Computed values

At the r²SCAN+D4 level, tetragonal ScAsTe (P4/nmm) shows a compression modulus of 75 GPa.
According to DFT-r2SCAN, tetragonal Mo$_5$GeB$_2$ (I4/mcm) has an atomic volume of 12.8 A^3/atom.
At the r²SCAN+rVV10 level, the (010) surface plane of orthorhombic Zr$_2$HfO (Pnna) shows a surface energy σ of 2.16 J/m2.
At the r²SCANh level, tetragonal AlCu$_{16}$B$_{15}$Se$_{32}$ (I$\bar{4}$) shows a ρ of 5.65 g/cc and an energy relative to competing phases of 11 meV/atom.
At the r²SCANh level, triclinic InBi$_6$Y$_{17}$O$_{36}$ (P1) shows a net magnetic moment μ of 0.00 Bohr magnetons per atom.
According to DFT-r2SCAN, tetragonal FeMoTa$_6$ (I4/mmm) has a ΔE$_f$ of -0.05 eV atom⁻¹.
At the DFT-r2SCAN level, A15 OsNb$_3$ (Pm$\bar{3}$n) shows a ρ of 11.42 g/cc, an energy relative to competing phases of -60 meV/atom, a cohesive energy of the solid of 7.16 eV atom⁻¹ and a N(E$_F$) of 0.65 per eV per atom. In experiments on OsNb3 (Pm-3n), the density is 11.59 g/cm³.
According to DFT-r2SCAN, tetragonal TaTiFeO$_6$ (P4$_2$nm) has a ρ of 6.47 g/cc, an energy relative to competing phases of 17 meV/atom and a cohesive energy of the solid of 6.58 eV atom⁻¹.
According to DFT-r2SCAN, Y4SeS3 (P63/mmc) has a computed energy band gap of 0.00 eV.
At the DFT-r2SCAN level, CaGd2Te4 (P2/m) shows a compression modulus of 34 GPa.
At the HSEsol level, Cu4Mo5O17 (P-1) shows a net magnetic moment μ of 0.00 Bohr magnetons per atom.
According to r²SCAN+U, monoclinic UNiSr$_2$O$_6$ (P2$_1$/c) has a compression modulus of 130 GPa.
According to DFT-r2SCAN, the (110) surface plane of orthorhombic ZrZnN$_2$ (Pna2$_1$) has a surface energy σ of 1.52 J/m2.
At the the study of a defect (r²SCAN, against HSE06's band edges) level, a C interstitial ($\mathrm{C_{i}}$) in monoclinic SnGa$_4$O$_8$ (C2/m) shows a defect formation energy at mid-gap under the most favorable growth conditions of 1.71 eV and an interstitial formation energy at mid-gap (elemental reference) of 1.71 eV.
At the DFT-r2SCAN level, orthorhombic Zn$_4$HgTeSe$_4$ (Imm2) shows an ion-clamped dielectric constant (r²SCAN) of 7.69.
According to DFT-r2SCAN, monoclinic Sn$_4$AuRh$_2$ (C2/m) has a ρ of 10.03 g/cc, an energy relative to competing phases of 25 meV/atom, a cohesive energy of the solid of 4.25 eV atom⁻¹ and a N(E$_F$) of 0.39 per eV per atom.
At the r²SCAN+rVV10 level, orthorhombic Ba$_5$P$_4$ (Pnma) shows a rigidity modulus of 19 GPa and an elastic modulus (E) of 49 GPa.
At the DFT-r2SCAN level, Ta3Nb13 (Amm2) shows an atomic volume of 18.0 A^3/atom.
At the DFT-r2SCAN level, TaNi2Ru (P4/mmm) (remark: the magnetic order is undecided) shows a net magnetic moment μ of 0.14 Bohr magnetons per atom.
At the DFT-HSE06 level, tetragonal TiBa$_3$O$_5$ (I4/mcm) shows a computed energy band gap of 4.17 eV.
According to a Pourbaix diagram (r²SCAN, with tabulated energies of ions and oxides), triclinic CoHg$_8$Ag$_{16}$Si$_7$O$_{32}$ (P1) (pH: 7) has a ΔG$_{pbx}$ (pH 7, 1.23 V) of 0.18 eV atom⁻¹, a proportion of atoms other than O and H forming aqueous or gaseous species at 1.23 V and pH 7 of 97 % and a V(O-containing solid products)/V(parent) at pH 7, E = 1.23 V of 0.0.
According to r²SCAN, harmonic, orthorhombic AgY$_3$N (Imma) has a r2SCAN wavenumber of the lowest Γ-point optical phonon (negative when imaginary) of 30 cm^-1, an ω$_{max}$(Γ) (r2SCAN, no LO-TO splitting) of 406 cm^-1, a r2SCAN minimum phonon frequency ω$_{min}$ over cell-doubling modes (< 0 if imaginary) of -8 cm^-1, a wavenumber of the largest imaginary mode at the r²SCAN level (written as negative, 0 if absent) of -8 cm^-1 and a highest phonon frequency calculated with r2SCAN of 417 cm^-1.
According to r²SCAN+rVV10, orthorhombic GaCoEr (Pnma) (remark: 4f moments left out) has a net magnetic moment μ of 0.00 Bohr magnetons per atom.
At the r²SCAN+rVV10 level, rhombohedral Zr$_2$Te$_3$ (R$\bar{3}$) shows a surface energy of the most stable facet and termination of 0.53 J/m2 and a work function Φ for the most stable facet and termination of 4.54 eV.
At the DD-RSH-CAM with spin-orbit coupling level, trigonal Mg$_4$Sb$_2$O$_9$ (P$\bar{3}$c1) shows a computed E$_g$^dir − E$_g$ (DD-RSH-CAM) of 0.00 eV.
At the r²SCAN+rVV10 level, the (111) surface of K2PdBr4 (P4/mmm) shows a surface energy σ of 0.20 J/m2.
According to G0W0 from r²SCAN, SrTi(PO4)2 (C2/c) has a computed minimum direct gap minus fundamental gap from G0W0, excluding exciton binding of 0.00 eV.
According to the study of a defect (r²SCAN, against HSE06's band edges), an Al interstitial ($\mathrm{Al_{i}}$) in monoclinic Ag$_2$ClO$_4$SCN (C2/c) has a defect formation energy at mid-gap under the most favorable growth conditions of 7.79 eV and an interstitial formation energy at mid-gap (elemental reference) of 0.48 eV.
According to DFT-r2SCAN, hexagonal Al$_3$PtMg$_3$Ge$_2$ (P$\bar{6}$2m) has a rigidity modulus of 49 GPa and an elastic modulus (E) of 125 GPa.
At the r²SCAN+U level, monoclinic MoCrLaCaO$_6$ (Pc) shows a ΔE$_f$ of -2.90 eV atom⁻¹.
At the DFT-r2SCAN level, a neutral vacant O site ($\mathrm{Va_{O}}$) in triclinic Na$_5$H$_7$Se$_4$O$_{18}$ (P$\bar{1}$) (O-rich) shows a defect formation energy of 0.65 eV.
At the r²SCAN, against HSE06's band edges level, substitutional Fe on the In site ($\mathrm{Fe_{In}}$) in c-In$_2$O$_3$ shows a defect donor level below the conduction band edge of 1.29 eV, a deepest defect transition level, from the nearer of the VBM and CBM of 1.29 eV, a defect PL peak position of 0.62 eV and a classical capture barrier height in the configuration coordinate diagram of 0.14 eV.